Computed values

Cu1 H3 Sr1 in Pm-3m, no. 221
functional: LDA
remark: doubtful
density of states within about 0.4 eV of the Fermi level: 0.047 states/eV per atom

Sb2 Si1 Zn1 in R3m, no. 160
functional: optB88-vdW
density of states within about 0.4 eV of the Fermi level: 0.214 states/eV per atom

aluminum(110) surface, 8.5 Å film
functional: WC
work function: 3.91 eV
observed: work function 4.28 eV (fcc, (110) face)

MoWSi4 in Cmmm, (100) surface, 6.8 Å film
functional: r²SCAN
density of states within about 0.2 eV of the Fermi level: 0.578 states/eV per atom